Simulation summary

formula; space group; system; expt.; theory; remark; result
VTi3Si4; Pmmm; -; -; r2SCAN+D3(BJ); -; computed E_gap 0.00 eV
SnTiSr2O6; No. 123; under an applied pressure of 4 GPa; -; r²SCAN; -; computed E_gap 3.39 eV
MoTiN; No. 156; using the TiMoC cell parameters; -; PBEsol; -; "bulk resistivity × MFP, basal plane 10.93 10⁻¹⁶ Ω m²; c-axis resistivity scaling figure of merit (ρ0λ) 10.20 10⁻¹⁶ Ω m²"
MnCdS2; No. 122; -; -; SevenNet-0 (machine-learned potential); -; "GH 15.53 GPa; Young's modulus (Voigt–Reuss–Hill average) 42.48 GPa; ν_VRH 0.368; polycrystalline longitudinal sound velocity 4.300 km s⁻¹; polycrystalline transverse sound velocity 1.967 km s⁻¹; ΘD (elastic) 229.0 K"
Ni3Sb; No. 221; -; -; PBEsol; without LO-TO splitting; highest Γ-point phonon frequency 254 cm⁻¹
Cr2MoSi6; No. 21; -0.5% isotropic strain within the (010) plane; -; MACE-MPA-0+D3(BJ) (machine-learned potential); -; volume 12.1 Å³/atom
OsHf; No. 221; +2% isotropic strain within the (111) plane; unstrained OsHf (Pm-3m): volume = 16.99 Å³/atom (diffraction); MACE-MPA-0 (machine-learned potential); -; volume 17.7 Å³/atom
AuPd; No. 166; +1% isotropic strain within the (0001) plane; -; PET-OMAD-S (machine-learned potential); -; "strain energy per atom 2.259 meV atom⁻¹; mean biaxial stress (tension positive) 2.248 GPa"
CuIn2; No. 225; under an applied pressure of 20 GPa; -; PW91; -; volume 17.8 Å³/atom
WHfO5; No. 6; +2% isotropic strain within the (001) plane; -; PBEsol; -; "maximum first-shell O–neighbour separation r_max 2.165 Å; out-of-plane strain ε⊥ for the (001) orientation -0.735 %"
Cu2La; No. 191; -1% isotropic strain within the (11-20) plane; -; PBE+D3; -; "electronic density of states near the Fermi level (within about 0.2 eV) 0.585 states/eV per atom; mean carrier speed at the Fermi energy 5.510 10⁵ m/s"
MoW2S4Se2; No. 156; +1% uniaxial deformation along [0001]; -; PBE+D3(BJ); doubtful; CBM effective mass 0.56 m_e
Sn5MgO6; No. 8; uniaxial [010] strain of +2.4%, laterally clamped; -; HSE06+D3(BJ); -; computed E_gap 1.99 eV
Pt3S2Se4; No. 12; -; -; rev-vdW-DF2; -; "cell length a 12.01 Å; b-axis lattice constant 3.708 Å; unit-cell edge length c 8.181 Å; mass density 8.852 g/cm3; mean nearest-neighbour (NN) spacing 2.463 Å; lattice parameter β (conventional cell) 96.14 °"
AgK2SbBr6; No. 225; -; -; AM05; -; computed lowest direct bandgap 1.869 eV
cubic magnesium germanide; -; -; -; PBEsol; -; volume 21.8 Å³/atom
Fe3SO6; No. 146; -; -; rSCAN; doubtful: the smearing may have much effect on the result; magnetic moment 0.39 Bohr magnetons per atom
cubic double perovskite barium yttrium tantalate; -; -; -; r²SCAN; -; formation energy per atom -3.52 eV atom⁻¹
Sn8AuSb; No. 21; under an applied pressure of 8 GPa; -; r²SCAN; -; "maximum first-shell Sb–neighbour separation r_max 3.086 Å; volumetric strain -10.98 %"
CsCl-type RhSc; -; -; volume = 16.45 Å³/atom (diffraction); PBEsol; -; volume 16.2 Å³/atom
NaCl-type scandium arsenide; -; -2% isotropic strain within the (001) plane; -; PET-OMat-S (machine-learned potential); -; "strain energy per atom 11.45 meV atom⁻¹; mean biaxial stress (tension positive) -4.671 GPa"
Tl2SeBr6; No. 225; -; -; LDA; -; frequency of the lowest Γ-point optical mode (negative values denote imaginary frequencies) -32.91 cm⁻¹
SmLaSb2Te2; P4mm; -; -; MACE-MPA-0 (machine-learned potential); -; formation energy per atom -1.24 eV atom⁻¹
B4P2AsSb; No. 25; -; -; r²SCAN; -; hole effective mass (harmonic mean over directions) 0.254 m_e